Calculated properties

r2SCAN meta-GGA run on trigonal Zn₂CdCuO₄ [P3m1, No. 156] finished: cell volume per atom = 13 Å³ per atom
HSE06 hybrid DFT run on rhombohedral InSn₂N [R3m, No. 160] finished: computed bandgap energy = 0.0 eV
HSE06+D3 run on monoclinic SiSSe [P2₁/c, No. 14], +2% uniaxial strain along [001], other dimensions held finished: threshold energy for strong absorption (10 per micrometer) = 4.341 eV, reflectance at 589 nm = 14.57 %, index of refraction n for 589 nm light = 2.235, optical extinction coefficient at a wavelength of 589 nm = 0.000, index of refraction n for 193 nm light = 2.864, optical extinction coefficient at a wavelength of 193 nm = 1.092
SevenNet-l3i5 (machine-learned potential) run on orthorhombic PdHf₂C [Cmcm, No. 63] finished: arithmetic mean of the Voigt and Reuss shear moduli = 31.49 GPa, aggregate Young's modulus Y (VRH) = 88.64 GPa, Poisson's ratio from the Hill-averaged bulk and shear moduli = 0.407, polycrystalline longitudinal elastic wave velocity v_l = 3.998 km/s, isotropic aggregate V_S = 1.579 km/s, Θ_D (elastic) = 213.1 K
HSE06 hybrid DFT run on rhombohedral Zn₃Cd₂S₂Te₃ [R3m, No. 160], +1% biaxial strain in the (0001) plane finished: computed E_g^dir = 1.045 eV, strain energy = 1.312 meV per atom, half-trace of the in-plane stress tensor (compression negative) = 0.900 GPa
r2SCAN meta-GGA run on 15R-ZnS [R3m], +1.5% shear strain between [1-100] and [11-20] finished: harmonic mean of the directional hole effective masses = 0.443 m₀, strain energy = 0.460 meV per atom, shearing stress (τ) = 0.516 GPa [lab value: unstrained ZnS (wurtzite, P63mc): hole mass = 0.6 m_e]
EAM (force field) run on C11b PdZr₂ finished: cell volume per atom = 21 Å³ per atom [lab value: volume = 19.87 Å³/atom (diffraction)]
HSE06 hybrid DFT run on tetragonal FeCaSrBaS₆ [P4₂/mmc, No. 131] finished: magnetization M = 0.4 μ_B/atom
r2SCAN meta-GGA run on orthorhombic MoTa₂O₈ [Cmm2, No. 35], +6.75% shear strain between [010] and [001] (remark: doubtful: the cells may differ in a second way, such as a distortion that only some of them made, so their differences needn't come from the stated change) finished: mean nearest-neighbour (NN) spacing = 1.866 Å
rVV10 run on trigonal Ga₈Se₅S₃ [P3m1, No. 156], at 2 GPa finished: cell volume per atom = 23 Å³ per atom
PBEsol+D3(BJ) run on Cs2KHTe2O8 [C2/m] (remark: doubtful: it includes the strain energy of another functional's geometry) finished: formation energy from the elements = -1.4 eV/atom
GGA-PBEsol run on hexagonal RuSrO₃ [P6₃mc, No. 186], at 15 GPa finished: DOS within ~0.2 eV of E_F = 0.663 states/eV per atom